Computed values

SrFe2O6 (space group P-31m); DFT-r2SCAN (remark: not the ground state); formation energy: -1.75 eV atom⁻¹
YBa$_{5}$C$_{6}$ (space group C2/m); TM; N(E) within ~0.4 eV of E$_{F}$: 1.162 states/eV per atom
C$_{14}$H$_{14}$N$_{4}$O$_{4}$ (space group P$\bar{1}$), (001) biaxial strain, ε = +1.5%; r2SCAN+rVV10 (remark: doubtful); conduction-band effective mass: 3.13 m₀
RbMgAuTe2 (space group Cmme); AM05; formation energy: -0.69 eV atom⁻¹
Hf2VS2Se4 (space group P3m1); MS1; N(E) within ~0.2 eV of E$_{F}$: 0.224 states/eV per atom; spin polarisation in the vicinity of the Fermi level: 69.43 %; largest single-site spin moment (m$_{max}$): 1.467 Bohr magnetons
WVCr$_{2}$N$_{4}$ (space group P3m1); DFT-PBEsol; volume per atom: 10.1 Å3/atom
L12 titanium trialuminide (space group Pm$\bar{3}$m), (001) biaxial strain, ε = -0.75%; MACE-MPA-0 (machine-learned potential); volume per atom: 15.4 Å3/atom
trifluorophosphine (space group P6$_{3}$), under 3 GPa pressure; r2SCAN+D3(BJ) (remark: doubtful); conduction-band effective mass: 1.67 m₀
W2Ru4IrPt (space group C2), C2 order; HISS (remark: doubtful: it includes the strain energy of another functional's geometry); energy relative to the Amm2 ordering: -4.002 meV per atom
NbV$_{2}$CrN$_{4}$ (space group C2/m); DFT-PBEsol; V-site bond length averaged over the 6 nearest neighbours: 2.065 Å
YAuO$_{2}$ (space group R$\bar{3}$m); DFT-PBEsol (remark: doubtful); conduction-band effective mass: 0.38 m₀
scheelite-type barium tungstate (space group I4$_{1}$/a), -2.4% uniaxial strain parallel to [001]; DFT-PBEsol; strain energy: 2.057 meV per atom; uniaxial normal stress (compression negative): -1.417 GPa
Ga3AlSe3S (space group P3m1), +1.5% biaxial strain in the (0001) plane; HSE06+D3; calculated bandgap: 1.84 eV
Tl2LiAlH6 (space group Fm-3m); RPA@r2SCAN; formation energy: 0.02 eV atom⁻¹
FeZrF6 (space group P4/mmm), P4/mmm order with 33% unlike pairs; DFT-r2SCAN; D$_{calc}$: 3.204 g cm⁻³; mean nearest-neighbour distance: 2.012 Å
C9H11NS3 (space group P1); r2SCAN+D3(BJ); directionally averaged hole effective mass (harmonic mean): 3.088 m₀
SrPb2Br6 (space group R-3m); DFT-r2SCAN; directionally averaged hole effective mass (harmonic mean): 1.870 m₀
iron carbide (space group R$\bar{3}$c); DFT-PBEsol; volume per atom: 9.6 Å3/atom [observed: Fe3C (Pnma): volume = 9.71 Å³/atom (diffraction)]
Hf2Ti2Al3 (space group P6/mmm), -1.5% uniaxial strain along [1-100]; DFT-r2SCAN; N(E) within ~0.2 eV of E$_{F}$: 0.449 states/eV per atom; strain energy: 3.220 meV per atom; uniaxial normal stress (compression negative): -3.683 GPa
IrCo5Ag2 (space group Amm2), +0.5% uniaxial strain along [001]; DFT-PBEsol; net magnetization: 1.22 μB per atom
Ga$_{2}$CuIr$_{2}$CrV$_{2}$ (space group P$\bar{4}$m2), keeping the Ti$_{2}$CrIr$_{2}$CuGa$_{2}$ lattice; DFT-r2SCAN; N(E) within ~0.2 eV of E$_{F}$: 0.412 states/eV per atom
Hf4CN2 (space group P1), P1 order with 75% unlike pairs; DFT-PBEsol; volume per atom: 13.3 Å3/atom
LuFeGe2 (space group Cmcm), -3% biaxial strain in the (001) plane; MACE-MPA-0 (machine-learned potential); volume per atom: 17.5 Å3/atom
Y$_{6}$CSb$_{2}$S$_{3}$ (space group C2/m); SG4; N(E) within ~0.4 eV of E$_{F}$: 0.307 states/eV per atom
WMoRu2 (space group P4/mmm); DFT-r2SCAN; cell length a: 2.772 Å; unit-cell parameter c: 7.653 Å; D$_{calc}$: 13.61 g cm⁻³; mean nearest-neighbour distance: 2.738 Å
C$_{2}$H$_{8}$ClNOGe (space group P$\bar{1}$), keeping the C$_{2}$H$_{8}$ClNOSi lattice; B3PW91; calculated direct gap E$_{g}$,dir: 6.049 eV
NTe (space group Cmcm), started as P21/c; r2SCAN+rVV10; bulk modulus: 43 GPa
HfAg$_{3}$LiTe$_{4}$ (space group P$\bar{4}$3m); DFT-PBEsol; C44: 10.41 GPa; polycrystalline Poisson's ratio ν (Hill average): 0.343; longitudinal wave speed c$_{L}$ in a polycrystal: 2.747 km/s; transverse acoustic velocity v$_{T}$ in polycrystalline form: 1.344 km/s; Debye temperature from elastic constants: 146.4 K
Ca$_{2}$TeF$_{2}$ (space group P$\bar{3}$m1), (11$\bar{2}$0) biaxial strain, ε = -0.5%; DFT-HSE06; volume per atom: 21.0 Å3/atom
Zr3Pd2Ni2Bi2As2 (space group Pm); DFT-PBEsol; volume per atom: 18.6 Å3/atom
Mg2PdO3 (space group Immm), +4.5% shear strain between [100] and [010]; DFT-r2SCAN; N(E) within ~0.2 eV of E$_{F}$: 0.579 states/eV per atom; strain energy: 5.539 meV per atom; stress in shear: 3.918 GPa
ZrTeS2 (space group Pm); DFT (LDA) (remark: doubtful: it includes the strain energy of another functional's geometry); formation energy: -1.09 eV atom⁻¹